Q: What does PET-OMat-S (machine-learned potential) give for Ta5C2N3 in R-3m?
A: The polycrystalline shear modulus in the Voigt-Reuss-Hill approximation is 95.85 GPa, the Young's modulus E in the Hill approximation is 259.8 GPa, the C11 is 427.7 GPa, the C12 is 212.5 GPa, the C13 is 261.5 GPa and the C33 is 368.8 GPa.

Task: estimate the DFT-PBE result for hcp Ta in P63/mmc.
Answer: average volume per atom 18.7 Å³ per atom
In the lab, Ta (P-421m) shows a volume of 18.41 Å³/atom (diffraction).

Task: estimate the DFT (LDA) result for Sr2ScNbO6 in Amm2 (remark: doubtful).
Answer: mh* (harmonic average over directions) 1.429 mₑ

Task: estimate the rigid-ion Morse (force field) result for TiSiO4 in Cmmm.
Answer: lowest q = 0 optical phonon frequency ν_opt (minus sign if imaginary) 38.31 cm⁻¹

Q: What does PBEsol+D3(BJ) give for ordered Mg0.5Hg1.5GeSe4 in C2 (+0.8% (001) biaxial strain)?
A: The computed smallest valence-to-conduction band gap at the same k-point is 0.398 eV.

Q: What does DFT (r2SCAN) give for TiIrCo2 in P4/mmm (+1% (110) biaxial strain)?
A: The perpendicular strain ε⊥ along the (110) normal is -0.595 %.

Task: estimate the MACE-MPA-0 (machine-learned potential) result for Hf2GeSiO8 in I-4 (-2% biaxial strain in the (100) plane).
Answer: average volume per atom 10.0 Å³ per atom

Task: estimate the DFT-PBEsol result for La2Co2O3Se2 in I4/mmm (spin polarisation off) (remark: doubtful).
Answer: DOS within ~0.2 eV of EF 0.568 states/eV per atom and energy relative to the ferromagnetically initialized state -26.77 meV per Co atom

Q: What does DFT-PBEsol give for NbZrCN in P4/mmm (-0.5% [100] uniaxial strain)?
A: The average volume per atom is 11.4 Å³ per atom.

Task: estimate the DFT-PBEsol result for Fe3Ga3N4Cl4 in Imm2 (+2.4% (001) biaxial strain).
Answer: a 6.549 Å, unit-cell parameter b 6.634 Å, unit-cell parameter c 9.457 Å, mass density 4.644 g/cm^3, average nearest-neighbor distance 2.048 Å and minimum first-shell distance around N 1.908 Å

Q: What does DFT-PBE give for B4 MgO (+3.6% [1-100]/[0001] shear strain)?
A: The computed band gap is 3.38 eV.
Experiment gives unstrained MgO (rock salt, Fm-3m) a band gap of 7.83 eV.

Task: estimate the DFT-PBE result for CaTiO2S in P3m1 (in the CaTiO2Se lattice).
Answer: average nearest-neighbor distance 2.167 Å and ⟨d⟩ from the S site to its 9 NNs 2.863 Å

Task: estimate the GW (G₀W₀@PBE) result for ordered In0.5Ga0.5AlO3 in R3.
Answer: computed smallest valence-to-conduction band gap at the same k-point 5.024 eV

Q: What does DFT-PBEsol give for TlBi in Pm-3m (at 1 GPa)?
A: The a is 3.859 Å, the mass density is 11.95 g/cm^3, the average nearest-neighbor distance is 3.342 Å, the minimum first-shell distance around Bi is 3.342 Å, the longest center-to-vertex distance in the Bi coordination polyhedron is 3.342 Å and the relative change in volume ΔV/V0 is -2.015 %.
As measured, TlBi (CsCl type, Pm-3m) at ambient pressure has a = 3.98 Å.

Task: estimate the DFT (LDA) result for zinc-blende ZnS.
Answer: average volume per atom 18.5 Å³ per atom
In experiments on ZnS (F-43m), the volume is 20.51 Å³/atom (diffraction).

Q: What does DFT-PBEsol give for anatase-type ZrO2 in I41/amd?
A: The average volume per atom is 14.1 Å³ per atom.
In experiments on ZrO2 (P21/c), the volume is 11.74 Å³/atom (diffraction).

Q: What does DFT (r2SCAN) give for Bi5Sb3 in R3m (+1.6% uniaxial strain along [11-20])?
A: The average volume per atom is 35.1 Å³ per atom.

Task: estimate the DFT-PBEsol result for ordered Hf0.5Zr0.5GeO4 in I-4.
Answer: electron band mass 0.80 mₑ

Q: What does PET-OMat-S (machine-learned potential) give for cubic Cs2AgSbBr6 (-2% (001) biaxial strain)?
A: The average volume per atom is 36.2 Å³ per atom.

Q: What does PET-OMAD-S (machine-learned potential) give for Ti3Pt2CuAl6 in Imm2 (remark: without LO-TO splitting)?
A: The maximum zone-center phonon frequency (no LO-TO splitting) is 349 cm⁻¹.

Q: What does DFT-PBEsol give for C14 Laves phase NbFe2 in P63/mmc (-3% (0001) biaxial strain) (remark: doubtful)?
A: The perpendicular strain ε⊥ along the (0001) normal is 2.387 %.

Q: What does DFT-PBE give for ordered Sn0.5Si0.5O2 in Cmmm (-0.75% (001) biaxial strain)?
A: The computed band gap is 1.90 eV.

Q: What does DFT-PBE give for Ta3MoO6 in R3 (-0.5% [0001] uniaxial strain)?
A: The DOS within ~0.2 eV of EF is 0.537 states/eV per atom.

Q: What does DFT-PBE give for Ag4InGe in P-6m2?
A: The DOS within ~0.2 eV of EF is 0.335 states/eV per atom.

Q: What does MS2 give for WMoSe2Te2 in P3m1 (+2% biaxial strain in the (0001) plane)?
A: The electron band mass is 0.83 mₑ.

Task: estimate the DFT-PBE result for CaF2 in Fm-3m (+2% biaxial strain in the (001) plane, other dimensions held) (remark: without LO-TO splitting).
Answer: maximum zone-center phonon frequency (no LO-TO splitting) 300 cm⁻¹
In the lab, unstrained CaF2 (fluorite, Fm-3m) shows a highest zone-centre phonon of 323 cm⁻¹ (single crystal, 300 K, Raman spectroscopy).

Q: What does DFT-PBEsol give for Na2LiMnF6 in Fm-3m?
A: The net magnetic moment μ is 0.40 Bohr magnetons per atom.

Task: estimate the DFT-PBE result for Sc5GaN6 in C2/m.
Answer: average volume per atom 11.3 Å³ per atom

Task: estimate the DFT (LDA) result for RbYCuN2 in P-4m2.
Answer: average volume per atom 19.8 Å³ per atom

Task: estimate the PBE+U result for Fe5ZnO8 in Cm.
Answer: maximum local spin moment 4.280 Bohr magnetons

Q: What does HSE06@PBE give for HfZrGeSiO8 in I-4 (+1.6% biaxial strain in the (001) plane, other dimensions held)?
A: The computed band gap is 5.90 eV.

Task: estimate the DFT-PBE result for ordered Sn0.5Ge0.5N in Ima2 (-1% (001) biaxial strain).
Answer: mh* (harmonic average over directions) 0.627 mₑ, strain energy 2.167 meV atom⁻¹ and half-trace of the in-plane stress tensor (compression negative) -2.305 GPa